- In7Mg2(11-3) surface in C2/m, monoclinic: r2SCAN meta-GGA work function 3.84 eV
- Ba2AgGa7 in P-4m2, (112) surface: r2SCAN meta-GGA work function 3.45 eV
- BeZn3Te4 in I-42m, tetragonal: DD-r2SCANH with spin-orbit coupling DD-r²SCANH direct–fundamental gap difference Eg,dir − Eg 0.08 eV
- SnCdK2O4 in C2, monoclinic: r2SCAN meta-GGA r2SCAN-calculated ε_inf 3.30
- Ag3SiS4 in I-42m, tetragonal: linear response in r2SCAN λep 0.79
- SnAl2MgAs4(110) surface in I-42m, tetragonal: r2SCAN+rVV10 surface energy per unit area 0.86 J/m²
- Ruddlesden-Popper ZrBa2O4(001) surface in I4/mmm, tetragonal: r2SCAN meta-GGA E_vac − E_VBM 3.91 eV
- BiCa2F in P2_1/c, monoclinic: a fit to the RPA's screening (on r2SCAN's bands) screening wave vector 1.14 Å⁻¹
- MgB4 in Pnma, orthorhombic: r2SCAN meta-GGA r2SCAN-calculated ε_inf 10.54
- Li2Pd3Pt in C2/m: the Boltzmann equation for a metal (on r2SCAN's electron-phonon coupling, with PBEsol's spin-orbit correction) electron λ_mfp (300 K, r2SCAN, any SOC correction applied) 8.0 nm, phonon contribution to the electrical resistivity at room temperature at the r2SCAN level, with any spin-orbit coupling (SOC) correction included 15.26 micro-ohm cm, 300 K resistivity of 8-nm-wide square nanowires from r2SCAN, corrected for spin-orbit interaction where applicable 24.5 micro-ohm cm, electron Drude lifetime τD at room temperature from r2SCAN, with spin–orbit correction if any 14.8 fs, maximum-to-minimum directional resistivity ratio 1.59, phonon-limited electrical resistivity at room temperature in the lowest-resistivity direction 12.67 micro-ohm cm
- Mn3NiMgO8 in Pmn2_1, orthorhombic: r2SCAN+U E_f -1.97 eV atom⁻¹
- ZnCu2SiSe4 in Pmn2_1, orthorhombic, temperature: 300, mass of: Si, mass: 72.6: Boltzmann equation in r2SCAN, with Si's mass set to 72.6 relative coherence contribution to the lattice thermal conductivity at room temperature (BTE, r2SCAN, one element's mass changed) 3.00 %, 4-phonon to total scattering rate ratio τ_4ph⁻¹/τ_tot⁻¹ for heat-carrying modes with one element's mass rescaled (phonon BTE, r2SCAN, 300 K) 13.0 %, phonon mean free path at 50% cumulative lattice thermal conductivity at room temperature (BTE, r2SCAN, one element's mass changed) 179.7 nm, lattice thermal conductivity along the a axis at room temperature from the Boltzmann transport equation in r2SCAN with the atomic mass of one element changed 5.57 W/mK, phonon thermal conductivity along the b axis at room temperature from r²SCAN Boltzmann transport calculations with the mass of one atomic species modified 4.76 W/mK, c-axis lattice thermal conductivity at room temperature from the Boltzmann transport equation in r2SCAN with the atomic mass of one element altered 6.04 W/mK
- SnPd6Hf in Fm-3m, cubic: r2SCAN meta-GGA mean atomic volume 15.9 Å^3/atom
- Be3BaO4 in P-62c, hexagonal: HSE06 hybrid DFT ε(0) 8.1
- monoclinic ZrLi2O3 in C2/c, monoclinic: PBE0 calculated bandgap 6.35 eV [expt.: smallest direct gap = 5.5 eV (powder, UV-vis diffuse reflectance)]
- In2Ba3P4 in C2/c, monoclinic, temperature: 300, mass of: Ba, mass: 40.1: Boltzmann equation in r2SCAN+rVV10, with Ba's mass set to 40.1 relative coherence contribution to the lattice thermal conductivity at room temperature (BTE, r2SCAN, one element's mass changed) 10.11 %, 4-phonon to total scattering rate ratio τ_4ph⁻¹/τ_tot⁻¹ for heat-carrying modes with one element's mass rescaled (phonon BTE, r2SCAN, 300 K) 7.2 %, phonon mean free path at 50% cumulative lattice thermal conductivity at room temperature (BTE, r2SCAN, one element's mass changed) 42.1 nm, lattice thermal conductivity along the a axis at room temperature from the Boltzmann transport equation in r2SCAN with the atomic mass of one element changed 2.02 W/mK, phonon thermal conductivity along the b axis at room temperature from r²SCAN Boltzmann transport calculations with the mass of one atomic species modified 2.09 W/mK, c-axis lattice thermal conductivity at room temperature from the Boltzmann transport equation in r2SCAN with the atomic mass of one element altered 1.87 W/mK
- InCuMg4 in C2/c, monoclinic: r2SCAN meta-GGA bulk elastic modulus 45 GPa
- Y2O4 in P-3m1, trigonal: r2SCAN meta-GGA magnetization M 0.00 μB per atom
- MgSb4O9 in P2/c, monoclinic: HSE06 hybrid DFT BTE-calculated κ_latt in the direction of easiest heat flow at room temperature (DFT-HSE06) 6.75 W/mK
- BiScO3 in R3c: HSE06 hybrid DFT mean atomic volume 13.9 Å^3/atom [expt.: BiScO3 (C2): volume = 13.73 Å³/atom (diffraction)]
- InTcZr2 in P4/mmm, tetragonal: phonons alone in r2SCAN, at 300 K electron λ_mfp (300 K, r2SCAN, any SOC correction applied) 12.3 nm, phonon contribution to the electrical resistivity at room temperature at the r2SCAN level, with any spin-orbit coupling (SOC) correction included 32.63 micro-ohm cm
- Pm2Mg3Hg3 in R3m: r2SCAN meta-GGA bulk elastic modulus 60 GPa
- TiNb5C6 in C2/m: r2SCAN meta-GGA calculated bandgap 0.00 eV
- CuPt-ordered In2SbAs in R3m: r2SCAN+rVV10, harmonic r2SCAN minimum phonon frequency ω_min over cell-doubling modes (< 0 if imaginary) 29 cm-1, r2SCAN frequency of the highest-lying Γ phonon before the LO-TO correction 208 cm-1, r2SCAN wavenumber of the lowest Γ-point optical phonon (negative when imaginary) 36 cm-1, phonon DOS centroid (r2SCAN) 130 cm-1, r2SCAN ZPE 24.3 meV atom⁻¹, ratio of upper to lower edge energy of the lowest-energy phonon gap with the r2SCAN meta-GGA (taken as 1 if gapless) 1
- BaO3 in Aea2, orthorhombic: HSE06 hybrid DFT calculated bandgap 4.49 eV
- V2Mn5Pb3O16(01-13) surface in P-3m1, trigonal: r2SCAN+U (remark: perhaps lowered by a distortion) surface energy per unit area 0.72 J/m²
- ZrGd2O5 in P2_1/c, monoclinic: HSE06 hybrid DFT mean atomic volume 13.8 Å^3/atom
- SnCdCu2Te2S2 in C2, monoclinic: r2SCAN+rVV10 shear modulus μ 22 GPa, elastic modulus (E) 60 GPa
- Sn4S5 in I4/m, (301) surface: r2SCAN+rVV10 work function 4.64 eV
- Ag2SnTeSe2 in Cmc21: HSE06+D3 magnetization M 0.00 μB per atom
- bcc SF6: BSE on r2SCAN fluorine K-edge XANES linear dichroic signal 0.00 Mb, redshift of the first fluorine K-edge peak from the conduction band onset by the Bethe-Salpeter equation 6.1 eV
- BeHgTe2 in I-42d, tetragonal, temperature: 600, carriers: electrons, doping: 19: r2SCAN's bands with HSE06's correction to the gap (with spin-orbit coupling) calculated band-gap energy (incl. SOC) 1.60 eV